At the MS0 level, PtCuIr₂ (#225) shows a mean atomic volume of 13.6 A^3/atom.
At the DFT (LDA) level, SnHfSi₂O₈ (#119) shows a mean atomic volume of 10.5 A^3/atom.
At the DFT-PBEsol level, ordered Hf₀.₇₅Zr₀.₂₅Se₂ (#12) (remark: doubtful: it relaxed to a cell whose proportions differ from the given one's by over 8%) shows a mean atomic volume of 25.5 A^3/atom.
According to DFT-HSE06, Ag₄ZrSc (#123) has a mean atomic volume of 18.9 A^3/atom.
According to DFT-HSE06, Cd₂LaCaSi₂ (#44) has a mean atomic volume of 24.4 A^3/atom.
According to GFN1-xTB (tight binding), SiC (Cmmm) has a mean atomic volume of 15.3 A^3/atom. Experimentally, SiC (R3m) has a volume of 10.35 Å³/atom (diffraction).
According to DFT-r2SCAN, ordered Mg₀.₅Zn₀.₅S (#122) (ε_[110] = +1%, uniaxial) has a mean atomic volume of 21.2 A^3/atom.
At the DFT-HSE06 level, ZnSr₂O₃ (#71) shows a mean atomic volume of 14.9 A^3/atom.
According to DFT-HSE06, AlTa₂C MAX phase (#194) (+2.4% isotropic strain within the (10-10) plane) has a mean atomic volume of 14.7 A^3/atom.
At the PET-OMAD-S (machine-learned potential) level, γ-copper(I) iodide (#216) (under an applied pressure of 1 GPa) shows a mean atomic volume of 25.9 A^3/atom. In experiments on CuI (F-43m) at ambient pressure, the volume is 29.08 Å³/atom (diffraction).
At the vdW-DF3-opt1 level, ZnAu₂ (#12) shows a mean atomic volume of 16.1 A^3/atom.
According to DFT-r2SCAN, CsCl-type cobalt aluminide (+1% isotropic strain within the (111) plane) has a mean atomic volume of 11.4 A^3/atom.
At the DFT-PBEsol level, PtNb₄ (#87) shows a mean atomic volume of 17.0 A^3/atom.
At the DFT-PBEsol level, Nb (Fddd) (-0.75% biaxial strain in the (010) plane) shows a mean atomic volume of 17.7 A^3/atom. Experiment gives unstrained Nb (Im-3m) a volume of 17.98 Å³/atom (diffraction).
At the rVV10 level, In₃Pd₂Cu (#123) shows a mean atomic volume of 18.4 A^3/atom.
At the PET-OMat-S (machine-learned potential) level, CaC₂N₂Se₂ (#15) (ε_[010] = +2.4%, uniaxial) shows a mean atomic volume of 19.6 A^3/atom.
At the PET-MAD-S 1.6+D3(BJ) (machine-learned potential) level, Sn₃SeS₅ (#156) (+1.5% isotropic strain within the (0001) plane) shows a mean atomic volume of 23.8 A^3/atom.
According to PET-OMat-S (machine-learned potential), MoNi2 (Fd-3m) has a mean atomic volume of 12.2 A^3/atom.
At the DFT-r2SCAN level, TiZrHfN₃ (#5) shows a mean atomic volume of 11.1 A^3/atom.
According to DFT-HSE06, beta1-AlCu₃ (ε_[001] = -1%, uniaxial) has a mean atomic volume of 12.5 A^3/atom.
According to DFT-r2SCAN, Mg2PdAl (P63/mmc) has a mean atomic volume of 18.0 A^3/atom.
At the DFT-r2SCAN level, ordered W₀.₈Mo₀.₂C (#187) shows a mean atomic volume of 10.4 A^3/atom.
According to DFT-PBEsol, YCuNiB2C (I-4m2) has a mean atomic volume of 10.9 A^3/atom.
At the r2SCAN+rVV10 level, Sn₃SiS₄Te₄ (#1) shows a mean atomic volume of 32.1 A^3/atom.
According to r2SCAN+D4, Bi₂Zn₃Sr₃Na₃As (#44) has a mean atomic volume of 27.7 A^3/atom.
According to DFT (LDA), AgCNS (#58) (+1.5% isotropic strain within the (001) plane) has a mean atomic volume of 18.4 A^3/atom. Experiment gives unstrained AgCNS (Pnnm) a volume of 20.16 Å³/atom (diffraction).
At the PET-OMat-S (machine-learned potential) level, HgZnCu₂La (#22) shows a mean atomic volume of 20.0 A^3/atom.
At the MS-B86bl level, Lu₃C₂ (#164) shows a mean atomic volume of 18.8 A^3/atom.
According to PET-OMAD-S (machine-learned potential), GeSi₂ (#119) has a mean atomic volume of 20.8 A^3/atom.
According to DFT-r2SCAN, InPdO₂ (#166) has a mean atomic volume of 14.0 A^3/atom.
According to DFT-r2SCAN, In₂CdGeO₆ (#148) has a mean atomic volume of 12.2 A^3/atom.
At the DFT-PBEsol level, Ca4NiPt3Ga2 (Cm) shows a mean atomic volume of 20.2 A^3/atom.